Formula  Space group  Case  lab value  Theory  Remark  Result
PdSbSe  P213  neutral Pd-on-Se antisite, 24-atom cell, from the pure elements  -  r²SCAN  doubtful: it includes the strain energy of another functional's geometry  formation energy E_f 1.2 eV
monoclinic ordered Ga0.4Al0.6Sb(100) slab  C2  film thickness 14.6 Å  -  PBEsol  -  surface energy 0.8 J m-2
rosiaite-type CaSb2O6(11-20) slab  -  film thickness 5.3 Å  -  r²SCAN+D4  doubtful: it includes the strain energy of another functional's geometry  surface energy 1.4 J m-2
MoRu2IrO8  Pm  -  -  MS2  -  average DOS within approximately ±0.4 eV of the Fermi level 0.385 states/eV per atom; spin polarization P close to the Fermi level 12.39 %; largest on-site spin moment 0.953 Bohr magnetons
hexagonal C1 Ge1 Si1 Sn1  P63mc  Al replacing Ge, 1/8 substitution  -  r²SCAN  -  average DOS within approximately ±0.4 eV of the Fermi level 0.089 states/eV per atom
orthorhombic NaLi5MnCl8 (sodium lithium manganese chloride)  Immm  -  -  HSE06  -  net magnetic moment μ 0.3 μB per atom
orthorhombic TiMoCo2Si2 (titanium molybdenum cobalt silicide)  Pmc21  (010) face, film thickness 20.6 Å  -  PBEsol  -  surface energy 3.1 J m-2
tetragonal ordered In0.5Ga0.5N  P-4m2  Pb replacing In, -0.5% biaxial strain in the (001) plane (indexed on the ordered cell), 1 in 8  In0.5Ga0.5N (alloy, wurtzite, P63mc): band gap 1.75 eV (film, 295 K, optical absorption)  PBE+D3(BJ)  doubtful  computed largest eigenvalue gap in the neighborhood of the Fermi level 0.576 eV